W₄SrO₁₂ (Im3̄m), neutral C interstitial defect, 34-atom cell, chemical potentials of the pure elements
functional: r2SCAN+SOC
remark: doubtful: it includes the strain energy of another functional's geometry
E_f: 9.26 eV

Rh₅NbZr₆ (Immm), (001) surface, 20.6 Å thick layer
functional: r2SCAN meta-GGA
D(E) averaged from about 0.2 eV below to about 0.2 eV above E_F: 0.670 states/eV per atom

La3B2N4 (Immm), (100) surface, 5.4 Å film
functional: DFT (PBEsol)
remark: doubtful: the cells may differ in a second way, such as a distortion that only some of them made, so their differences needn't come from the stated change
surface energy σ: 1.44 J/m2

AlSc₂ (P6₃/mmc), Ga substitutional on Al, site fraction 1/12
functional: SCAN
remark: doubtful: it includes the strain energy of another functional's geometry
substitution energy: -0.55 eV

V₂Se₃ (P1̄), (100) surface, 12.3 Å thick layer
functional: r2SCAN meta-GGA
remark: not the ground state
D(E) averaged from about 0.2 eV below to about 0.2 eV above E_F: 0.311 states/eV per atom
spin polarization around the Fermi energy: 100 %
largest single-site spin moment (m_max): 2.181 Bohr magnetons

Zn₅Zr₄Ca (P4/mmm), (101) surface, 9.9 Å thick layer
functional: DFT (PBEsol)
E_vac − E_F: 3.76 eV

CdI2-type titanium ditelluride, two-dimensional (2D) nanosheet, layer count 2
functional: r2SCAN+rVV10
calculated electronic band gap: 0.00 eV
lab value: bulk TiTe2 (P-3m1): band gap = 0 eV (metallic, no gap)

ZnCdMg₂Se₄ (P3m1), (112̄0) surface, 4.2 Å thick layer
functional: r2SCAN meta-GGA
surface energy σ: 0.36 J/m2

Co₂Ir₂Ru (R3̄m)
functional: DFT (PBEsol)
incompressibility: 301 GPa

ytterbium oxybromide (P4/nmm), Cl substitutional on Br, site fraction 1/8
functional: r2SCAN+D3(BJ)
remark: doubtful
cell parameter along the c axis: 8.335 Å

V₂Ta₂CN₃ (P3m1), neutral antisite C on the N sublattice (site 1 of 3), 32-atom cell, chemical potentials of the pure elements
functional: DFT (PBEsol)
E_f: 2.04 eV

Pd₃CuCo₁₂ (P6̄m2)
functional: EAM (force field)
Hill shear modulus: 55.46 GPa
Young's modulus (Voigt–Reuss–Hill average): 150.1 GPa
elastic tensor component C11: 245.7 GPa
elastic tensor component C12: 149.2 GPa
elastic tensor component C13: 114.0 GPa
elastic tensor component C33: 288.0 GPa